Crystal  Space group  Case  experiment  Functional  Remark  Volume per atom [Å^3/atom]
RbGeI₃  No. 221  at 1 GPa  RbGeI3 (Pm-3m) at ambient pressure: volume = 43.07 Å³/atom (diffraction)  PBE  -  40.8
MoSeTe  R3m  -  -  rev-vdW-DF2  -  23.5
scandium cobalt phosphide ScCo₆P₄  No. 187  -  -  PBE  -  11.5
ruthenium cobalt nickel silicide RuCo₃NiSi₁₀  No. 8  -  -  r2SCAN  -  13.0
ThTi2O6  C2/c  -  volume = 12.11 Å³/atom (diffraction)  r2SCAN  -  12.2
In6WO12  R-3  -1% uniaxial strain along [1-100]  unstrained In6WO12 (R-3): volume = 12.19 Å³/atom (diffraction)  r2SCAN  -  12.4
zirconium titanium silicide ZrTi₃Si₄  No. 6  -  -  PET-OMAD-S (machine-learned potential)  -  15.3
intermetallic TiW  No. 123  -  -  PBE  -  16.5
iron nickel oxide FeNi₂O₄  No. 227  +1.6% biaxial strain in the (001) plane  -  PBE  doubtful  9.6
TaNb₃As₂P₂  No. 8  +2.25% biaxial strain in the (010) plane  -  PBEsol  -  16.7
LaZrNO₂  No. 51  -  -  SevenNet-0 (machine-learned potential)  -  14.8
rock-salt SrO  No. 225  at 8 GPa  SrO (Fm-3m) at ambient pressure: volume = 17.01 Å³/atom (diffraction)  PBEsol  -  15.7
CeLaRu4  F-43m  -  -  PBEsol  -  17.7
InAlPAs  Pm  +1.5% uniaxial strain along [010]  -  PBEsol  -  24.2
TaGeSi  No. 107  -  -  PBE  -  15.6
PbHgSe2  R-3m  -  -  rSCAN  -  26.5